Simulation summary

With r2SCAN, we obtain for Ti3VIn2 (space group Amm2) (remark: doubtful) a volume of 18.1 Å³ per atom.
Calculations on GeSnSTe (space group Cm) with PET-OMAD-S (machine-learned potential) yield a volume of 24.9 Å³ per atom.
With r2SCAN+SOC, we obtain for Hf4TiW (space group Amm2) a volume of 20.3 Å³ per atom.
With PBEsol, we obtain for HfZr7Au8In4 (space group Amm2) a volume of 19.8 Å³ per atom.
With PET-OMAD-S (machine-learned potential), we obtain for Hf4NbC2N3 (space group I4mm) a volume of 11.5 Å³ per atom.
Experimentally, BiSeI (Pnma) has a volume of 32.34 Å³/atom (293 K, diffraction). Calculations on BiSeI (space group Pnma) with r2SCAN yield a volume of 35.1 Å³ per atom.
Calculations on Ni2In2Bi (space group P3m1) with r2SCAN yield a volume of 19.5 Å³ per atom.
With r2SCAN, we obtain for Ga6PAs5 (space group C2) a volume of 22.3 Å³ per atom.
With r2SCAN, we obtain for Ba6PtNi (space group P-31c) a volume of 49.1 Å³ per atom.
With PET-MAD-S 1.6 (machine-learned potential), we obtain for Cs2La2SnPbF12 (space group P3) a volume of 17.5 Å³ per atom.
With SevenNet-0 (machine-learned potential), we obtain for SrPtCuAl5 (space group Imm2) a volume of 18.5 Å³ per atom.
Calculations on Al3BN2P2 (space group P3m1) with PBEsol yield a volume of 13.1 Å³ per atom.
With PET-OMAD-S (machine-learned potential), we obtain for ZrCuGaSe3 (space group Cmcm) a volume of 20.8 Å³ per atom.
Calculations on Pd2CuIn (space group I4/mmm) with r2SCAN yield a volume of 15.2 Å³ per atom.
Calculations on Au2AgZn (space group P4/mmm) with PET-MAD-S 1.6 (machine-learned potential) yield a volume of 16.7 Å³ per atom.
With PBEsol, we obtain for MgCdSeTe (space group R3m) a volume of 30.2 Å³ per atom.
With MS0, we obtain for TlAlSe2 (space group I4/mcm) a volume of 26.9 Å³ per atom.
Calculations on ThCr2Si2-type SrRh2As2 with PBEsol yield a volume of 19.3 Å³ per atom.
With PET-OMAD-S (machine-learned potential), we obtain for Ba2YS3 (space group P-3m1) a volume of 26.9 Å³ per atom.
Calculations on Mg2Zn2SSe3 (space group Cm) with SevenNet-0 (machine-learned potential) yield a volume of 24.3 Å³ per atom.
With PBEsol, we obtain for La3Fe2B2N3 (space group I4/mmm) a volume of 13.8 Å³ per atom.
With r2SCAN, we obtain for Cu7Si (space group Immm) a volume of 11.5 Å³ per atom.
Calculations on CoPtAl2 (space group P21) with PET-OMat-S (machine-learned potential) yield a volume of 13.6 Å³ per atom.
With HISS, we obtain for CdGaBiTe (space group Cm) a volume of 32.9 Å³ per atom.
Calculations on Ba3SiS3O2 (space group Cmm2) with PBEsol yield a volume of 25.1 Å³ per atom.
With PBEsol, we obtain for RbK2SnSb3 (space group Cm) a volume of 38.2 Å³ per atom.
In the lab, YSb (Fm-3m) shows a volume of 29.28 Å³/atom (diffraction). With PET-OMat-S (machine-learned potential), we obtain for rock-salt YSb a volume of 29.9 Å³ per atom.
Calculations on Sr3SnGe2F18 (space group R32) with r2SCAN yield a volume of 15.8 Å³ per atom.
With PBEsol, we obtain for Hf2Zr2CN (space group Cmmm) a volume of 15.8 Å³ per atom.
Calculations on Hf2MoTi2S5Se5 (space group Cm) with r2SCAN+rVV10 yield a volume of 22.0 Å³ per atom.
With PBEsol, we obtain for Rh4Co4Hg4Al3Ga (space group P-43m) a volume of 14.3 Å³ per atom.
Calculations on Ca2LaGaN (space group Cmmm) with HSE06 yield a volume of 24.1 Å³ per atom.